Computed values

At the r2SCAN+rVV10 level, InZrS2 (space group P-3m1) shows an average volume per atom of 22.7 Å^3/atom.
According to DFT (r2SCAN), the (010) facet of SrAl2O4 (space group P21/m) has an E_vac − E_VBM of 5.04 eV.
At the DFT (r2SCAN) level, Sc2MgN (space group P63/mmc) shows a formation energy per atom of -1.07 eV/atom.
According to G₀W₀@r2SCAN (with r2SCAN's spin-orbit coupling added), ordered Mg0.8Cd0.2Se (space group P3m1) has a calculated G0W0+SOC direct–fundamental gap difference of 0.00 eV.
At the BSE on r2SCAN level, MgGa2H2F6 (space group P-3m1) shows a F K-edge linear dichroism of 0.60 Mb and a BSE depth of the lowest-energy F K-edge XAS peak below the CBM of 3.5 eV.
According to a learned potential, quasi-harmonic to first order, on a structure that the potential relaxed and DFT didn't, Cd2Mn3O8 (space group C2/m) has an orientationally averaged coefficient of linear thermal expansion α at 300 K from a machine-learned interatomic potential of 6.4 ×10⁻⁶ K⁻¹, an average coefficient of linear thermal expansion between 300 and 1000 K from a machine-learned interatomic potential of 7.9 ×10⁻⁶ K⁻¹, a Grüneisen parameter γ at 300 K (MLIP) of 1.08 and a thermal pressure coefficient at 300 K from a machine-learning potential of 2.97 MPa/K.
At the DFT (r2SCAN) level, B11 TiAg shows a density ρ of 7.66 g/cc, an E_hull (compound itself excluded from the hull) of 24 meV/atom, an atomisation energy per atom of 3.81 eV/atom and a DOS at the Fermi level of 0.56 per eV per atom.
According to DFT (r2SCAN), ordered PbZr0.5Ti0.5O3 (space group R3) has an optical dielectric constant calculated with r2SCAN of 6.12. When PbZr0.5Ti0.5O3 (perovskite, P4mm) is measured, the electronic permittivity is 5.64 (film, spectroscopic ellipsometry).